At the PET-OMat-S (machine-learned potential) level, BaPbSr2Hf4O12 (space group I4/mmm) ((001) plane strained biaxially by +0.5%) shows a mean atomic volume of 14.5 Å^3/atom.
At the DFT-LDA level, Ag2CuSn (space group P3m1) (at 8 GPa) shows a mean atomic volume of 15.9 Å^3/atom.
At the GGA-PBEsol level, Zr2Co2In intermetallic (space group P4/mbm) shows a mean atomic volume of 16.4 Å^3/atom.
At the r²SCAN level, hexagonal LaCl3 (space group P63/m) (at 4 GPa) shows a mean atomic volume of 24.4 Å^3/atom.
According to DFT-LDA, CsRb3F2Br2 (space group I4/mmm) has a mean atomic volume of 31.7 Å^3/atom.
At the PET-OMat-S+D3(BJ) (machine-learned potential) level, W4S7Se (space group P3m1) (+2.4% uniaxial strain along [1-100]) shows a mean atomic volume of 18.2 Å^3/atom.
Measurements on Li2SrNb2O7 (Cmcm) find a volume of 11.74 Å³/atom (diffraction). At the PET-MAD-S 1.6 (machine-learned potential) level, lithium strontium niobium oxide (Li2SrNb2O7) (space group Cmcm) shows a mean atomic volume of 11.7 Å^3/atom.
At the PET-OMAD-S+D3(BJ) (machine-learned potential) level, CaBe2As2 (space group P-3m1) (+2% uniaxial strain along [0001]) shows a mean atomic volume of 16.8 Å^3/atom.
At the GGA-PBE level, Pb3SnTi2O9 (space group P4/mmm) shows a mean atomic volume of 13.1 Å^3/atom.
Experiment gives unstrained Pd2As (Cmc21) a volume of 14.98 Å³/atom (diffraction). At the r²SCAN level, palladium arsenide (Pd2As) (space group Cmc21) ((001) plane strained biaxially by -1.5%) shows a mean atomic volume of 15.5 Å^3/atom.
According to GGA-PBE, tungsten titanium vanadium oxide (W2TiVO8) (space group Pmmm) (remark: doubtful) has a mean atomic volume of 10.9 Å^3/atom.
In experiments on Ni (Fm-3m), the volume is 10.94 Å³/atom (diffraction). According to r²SCAN, face-centered cubic nickel has a mean atomic volume of 10.5 Å^3/atom.
At the GGA-PBE level, In4Sn intermetallic (space group C2/m) ((001) plane strained biaxially by -0.75%) shows a mean atomic volume of 26.9 Å^3/atom.
According to Stillinger-Weber (force field), Zn6SeS2Te3 (space group P31m) ((0001) plane strained biaxially by +0.8%) has a mean atomic volume of 24.9 Å^3/atom.
According to GGA-PBEsol, tantalum titanium silicide (TaTi3Si4) (space group Pmmm) has a mean atomic volume of 14.5 Å^3/atom.
According to r²SCAN, In8AsPSb6 (space group Imm2) ([100] axis strained uniaxially by +1.5%) has a mean atomic volume of 33.3 Å^3/atom.
At the Stillinger-Weber (force field) level, Cd5ZnS5Se (space group P3m1) shows a mean atomic volume of 24.4 Å^3/atom.
According to DFT-LDA, B2 TiCo (space group Pm-3m) (remark: doubtful) has a mean atomic volume of 12.2 Å^3/atom.
According to r²SCAN, Ge3Si (space group R-3m) (+1.5% biaxial strain in the (0001) plane) has a mean atomic volume of 22.7 Å^3/atom.
According to MACE-MPA-0 (machine-learned potential), L11 NiCu (space group R-3m) has a mean atomic volume of 11.4 Å^3/atom.
According to GGA-PBEsol, calcium mercury antimonide (CaHg2Sb2) (space group I4/mmm) (under 4 GPa pressure) (remark: doubtful) has a mean atomic volume of 25.4 Å^3/atom.
According to GGA-PBE, HfS2O6 (space group Pa-3) has a mean atomic volume of 16.7 Å^3/atom.
Measurements on unstrained SrRuO3 (Pnma) find a volume of 12.08 Å³/atom (diffraction). According to GGA-PBE, SrRuO3 (space group I4/mcm) (-1.6% biaxial strain in the (001) plane) has a mean atomic volume of 12.2 Å^3/atom.
At the GGA-PBEsol level, In5GaP6 (space group P31m) shows a mean atomic volume of 24.4 Å^3/atom.